With SOGGA11, we obtain for wurtzite zinc selenide (-3% uniaxial strain along [11-20]) a V/N of 23.8 Å³ per atom. Experimentally, unstrained ZnSe (P63mc) has a volume of 22.39 Å³/atom (diffraction).
Calculations on Co4NiRuTi4 [P4/mmm, No. 123] (-0.75% biaxial strain in the (001) plane) with PET-OMat-S (machine-learned potential) yield a V/N of 12.9 Å³ per atom.
Calculations on AlIn5P4Sb2 [P3m1, No. 156] with optB88-vdW yield a V/N of 28.4 Å³ per atom.
Calculations on LaPb2PtSi [I4mm, No. 107] (-1.2% uniaxial strain along [110]) with DFT (PBEsol) yield a V/N of 24.0 Å³ per atom.
With DFT (PBEsol), we obtain for Ag4CO6Si [Pm, No. 6] a V/N of 12.4 Å³ per atom.
Calculations on ordered Cd0.5Mg0.5S0.5Te0.5 [I-4m2, No. 119] with AM05 yield a V/N of 22.9 Å³ per atom.
Calculations on AsCoIrLaP [C222, No. 21] with MS-PBEl yield a V/N of 17.6 Å³ per atom.
Calculations on C2N4O4Te3 [C2/c, No. 15] with r2SCAN+D3(BJ) yield a V/N of 17.6 Å³ per atom.
Calculations on MnPt2Se6 [C2/m, No. 12] (spins alternating (001) planes) with r2SCAN+rVV10 yield a V/N of 22.4 Å³ per atom.
With HSE06 hybrid DFT, we obtain for MoNbNi2Ti4 [P4/mmm, No. 123] a V/N of 14.9 Å³ per atom.
Calculations on Ba2HfSSeTe2 [Immm, No. 71] with HSE06 hybrid DFT yield a V/N of 32.3 Å³ per atom.
With rev-vdW-DF2, we obtain for CN2OSe2 [P212121, No. 19] a V/N of 18.2 Å³ per atom.
With DFT (PBEsol), we obtain for Nb5Te4 [I4/m] (+0.5% biaxial strain in the (001) plane) a V/N of 21.4 Å³ per atom. Experiment gives unstrained Nb5Te4 (I4/m) a volume of 21.63 Å³/atom (diffraction).
Calculations on Ba2BiCu2F2Sb [P4mm, No. 99] with DFT (PBEsol) yield a V/N of 22.6 Å³ per atom.
With r2SCAN meta-GGA, we obtain for CaCuGe3Pd2Sr [P1, No. 1] (-1% uniaxial strain along [001]) a V/N of 20.1 Å³ per atom.
With r2SCAN meta-GGA, we obtain for AuCl6CuK2 [I4/mmm, No. 139] a V/N of 25.7 Å³ per atom.
With DFT (PBEsol), we obtain for As5GaSc2Y2 [R-3m, No. 166] a V/N of 21.2 Å³ per atom.
Calculations on F6MoRa [R-3m, No. 166] with DFT (PBEsol) yield a V/N of 15.5 Å³ per atom.
Calculations on Co3Rh2 [Fmmm, No. 69] with DFT (PBEsol) yield a V/N of 12.1 Å³ per atom.
Calculations on C16H8N2 [P-1] (at 2 GPa) with PET-OMat-S+D3(BJ) (machine-learned potential) yield a V/N of 9.1 Å³ per atom. Measurements on C16H8N2 (P-1) at ambient pressure find a volume of 10.40 Å³/atom (293 K, diffraction).
With DFT (PBEsol), we obtain for ordered Mg0.5Zn0.5SnO3 [R3, No. 146] a V/N of 11.3 Å³ per atom.
With HISS, we obtain for B2 PdAl [Pm-3m] a V/N of 14.1 Å³ per atom.
Calculations on Ga2O2ClBr [Pmm2] with r2SCAN+D3(BJ) yield a V/N of 16.8 Å³ per atom.
Calculations on GaI4Na3 [I4/mmm, No. 139] with DFT (PBEsol) yield a V/N of 33.0 Å³ per atom.
With r2SCAN meta-GGA, we obtain for IrO3 [R-3c] (+2% biaxial strain in the (11-20) plane) a V/N of 11.1 Å³ per atom.
With r2SCAN meta-GGA, we obtain for ScPdNS [P4/mmm] a V/N of 14.2 Å³ per atom.
With r2SCAN meta-GGA, we obtain for Mo3InO9 [P6mm] a V/N of 14.3 Å³ per atom.
With HSE03, we obtain for AgInSb [I4mm, No. 107] a V/N of 23.8 Å³ per atom.
With HISS, we obtain for Cu2TaW3 [Cmmm, No. 65] (+3% uniaxial strain along [010]) a V/N of 15.2 Å³ per atom.
Calculations on NiSe4W [P2/c, No. 13] (-1.5% uniaxial strain along [100]) with HSE06 hybrid DFT yield a V/N of 18.7 Å³ per atom.
Calculations on mercury chromite [I41/amd, No. 141] (-3% biaxial strain in the (100) plane) with DFT (PBEsol) yield a V/N of 11.2 Å³ per atom. As measured, unstrained HgCr2O4 (Fd-3m) has a volume of 11.53 Å³/atom (293 K, diffraction).
With DFT (PBEsol), we obtain for ordered Cs2HgAs0.5Sb0.5 [Amm2, No. 38] a V/N of 43.7 Å³ per atom.